DFT results

Crystal & Symmetry & System & experiment & Method & Volume [Å3/atom] \\
\hline
Lu4Si3GeS4 & I-42m & - & - & MACE-MPA-0 (machine-learned potential) & 19 \\
monoclinic CdInGaSe2Te2 & #5 & - & - & PBEsol & 30 \\
C40 TiSi2 & - & - & TiSi2 (Fddd): volume = 14.14 Å³/atom (diffraction) & rMS-RPBEl & 14 \\
tetragonal Ga2AlN3 & #119 & biaxial ε∥ = -0.75%, (110) plane & - & PBEsol+D3(BJ) & 11 \\